Compound & Space group & System & Functional & Remark & Result & measured \\
\hline
Cd4Te3Se & P-43m & - & GGA-PBEsol & - & Hill-averaged shear modulus G$_{H}$ 14.33 GPa; polycrystalline Young's modulus (Hill) 38.77 GPa; highest zone-center phonon frequency of the computed cell 165.9 cm⁻¹; ΔE$_{mix}$ vs. F$\bar{4}$3m CdTe and F$\bar{4}$3m CdSe 9.787 meV per atom; Poisson's ratio (Voigt–Reuss–Hill average) 0.353; polycrystalline longitudinal sound velocity 3.297 km/s & - \\
TaNbAl$_{2}$ & Fm$\bar{3}$m, No. 225 & - & GGA-PBEsol & - & density 8.318 g/cm^3; mean NN distance 2.770 Å; lattice constant a 6.397 Å; average nearest-neighbor distance at the 8-coordinate Al site 2.770 Å & - \\
YAuO$_{2}$ & P6$_{3}$/mmc, No. 194 & - & PET-OMat-S (machine-learned potential) & - & mean atomic volume 16.8 A^3/atom & - \\
YAlN2 & P3m1 & +2% biaxial strain in the (0001) plane & DFT-LDA & - & theoretical smallest direct gap 2.166 eV & - \\
B1 CaS & - & uniaxially strained by -1.2% along [001] & GGA-PBE & - & theoretical band gap 2.37 eV & unstrained CaS (Fm-3m): band gap 4.4 eV \\
YGaN$_{2}$ & P3m1, No. 156 & biaxially strained by -2% in the (0001) plane & GGA-PBEsol & - & theoretical smallest direct gap 1.538 eV & - \\
TaNbSi & P3m1, No. 156 & - & MACE-MPA-0 (machine-learned potential) & without LO-TO splitting & maximum zone-center phonon frequency (no LO-TO splitting) 304 cm⁻¹ & - \\
Mo$_{2}$Al$_{3}$ & I4/mmm, No. 139 & - & LDA (VWN) & - & density of states N(E) averaged over approximately E$_{F}$ ± 0.2 eV 0.557 states/eV per atom & - \\
AlBNP & R3m & - & PBEsol on HSE06 bands + SOC & doubtful & hole mobility along the c axis at 300 K 13.89 cm²/Vs & - \\
beta-cristobalite SiO$_{2}$ & I$\bar{4}$2d, No. 122 & - & WC & - & orientationally averaged effective hole mass (harmonic average) 3.159 mₑ & - \\
antifluorite Li$_{2}$Te & Fm$\bar{3}$m, No. 225 & - & GGA-PBEsol & - & conduction-band effective mass 0.35 mₑ & - \\
AuGa2 & Fm-3m & +2.4% uniaxial strain along [001], other dimensions held & r²SCAN & without LO-TO splitting & maximum zone-center phonon frequency (no LO-TO splitting) 143 cm⁻¹ & - \\
AuCuAl$_{2}$ & P2/m, No. 10 & - & GGA-PBE & - & mean atomic volume 15.5 A^3/atom & - \\
KH & Fm-3m & on the lattice of RbH & rSCAN & - & conduction-band effective mass 0.54 mₑ & - \\
NbZrTi$_{2}$N$_{4}$ & P4/mmm, No. 123 & - & GGA-PBEsol & - & density of states N(E) averaged over approximately E$_{F}$ ± 0.2 eV 0.399 states/eV per atom; Hill-averaged shear modulus G$_{H}$ 175.5 GPa; polycrystalline Young's modulus (Hill) 438.8 GPa; elastic stiffness c11 526.8 GPa; elastic stiffness c12 230.4 GPa; elastic stiffness c13 128.0 GPa & - \\
2H-ZnS & - & -3% equibiaxial strain in (0001), other strain components zero & r²SCAN & - & conduction-band effective mass 0.21 mₑ & unstrained ZnS (P63mc): electron mass 0.28 m_e (experimental value quoted from Madelung's 1992 compilation) \\
Zr$_{2}$NbCN$_{2}$ & P3m1, No. 156 & - & PET-OMAD-S (machine-learned potential) & - & frequency of the lowest Γ-point optical mode (negative values denote imaginary frequencies) 137.3 cm⁻¹ & - \\
Ag$_{3}$Sn & Pm$\bar{3}$m, No. 221 & - & r²SCAN & doubtful & density of states N(E) averaged over approximately E$_{F}$ ± 0.2 eV 0.280 states/eV per atom & - \\
WTaC$_{2}$ & Imm2, No. 44 & - & GGA-PBEsol & - & density 14.98 g/cm^3; mean NN distance 2.191 Å; lattice constant a 2.948 Å; b-axis length 5.701 Å; c lattice constant 5.129 Å; average nearest-neighbor distance at the 6-coordinate Ta site 2.233 Å & - \\
LiC & Immm, No. 71 & biaxially strained by -0.8% in the (001) plane & GGA-PBEsol & - & lattice constant a 3.544 Å; b-axis length 4.767 Å; c lattice constant 5.318 Å; density 1.401 g/cm^3; mean NN distance 1.712 Å; minimum first-shell distance around C 1.258 Å & LiC (Immm): a = 3.652, b = 4.831, c = 5.434 Å (diffraction, on the paper's own axes); unstrained LiC (orthorhombic, Immm): density 1.31 g/cm³ (X-ray) \\
Ag$_{2}$AlGaTe$_{4}$ & I$\bar{4}$, No. 82 & - & GGA-PBE & - & orientationally averaged effective hole mass (harmonic average) 0.161 mₑ; Hill-averaged shear modulus G$_{H}$ 17.01 GPa; polycrystalline Young's modulus (Hill) 45.00 GPa; highest zone-center phonon frequency of the computed cell 288.1 cm⁻¹; ΔE$_{mix}$ vs. I$\bar{4}$2d AgGaTe$_{2}$ and I$\bar{4}$2d AgAlTe$_{2}$ 0.723 meV per atom; Poisson's ratio (Voigt–Reuss–Hill average) 0.323 & - \\
LaNi$_{2}$P$_{2}$ & I4/mmm, No. 139 & - & GGA-PBEsol & - & bulk modulus B$_{0}$ 139 GPa & - \\
YPtSb & F-43m & - & GGA-PBEsol & - & bulk modulus B$_{0}$ 110 GPa & - \\
rock salt LiI & - & - & GGA-PBE & - & mean atomic volume 27.7 A^3/atom & volume 27.00 Å³/atom (diffraction) \\